Calculated properties

| Crystal | Symmetry | Case | Functional | Remark | Result | lab value |
|---|---|---|---|---|---|---|
| C₁₆H₄Cl₄As₄ | P1̄ | - | LDA | doubtful: it includes the strain energy of another functional's geometry | formation energy from the elements 0.32 eV atom⁻¹ | - |
| 4H-Ge | - | +3% [0001] uniaxial strain | PET-MAD-S 1.6 (machine-learned potential) | - | cell volume per atom 23.5 Å3/atom | unstrained Ge (Fd-3m): volume 22.63 Å³/atom (298 K, diffraction) |
| La₂YMn₄Sn₄ | Immm | - | HSE06 | not the ground state | total magnetic moment per atom 1.57 μB per atom | - |
| OsTlBr₆ | R3̄m | -0.75% [112̄0] uniaxial strain | PBEsol | - | calculated energy gap 0.38 eV | - |
| Ba2PtNiSb2 | P-6m2 | - | PBEsol | - | bulk modulus B_0 61 GPa | - |
| MnCo₂Tl₃ | P4/mmm | - | rVV10 | - | total magnetic moment per atom 0.88 μB per atom | - |
| Ti₆CuTeSe | P6̄ | - | HSE06 | - | calculated energy gap 0.00 eV | - |
| Y₂Ni₃ZnGe₄ | P4̄m2 | - | PBEsol | - | cell volume per atom 15.9 Å3/atom | - |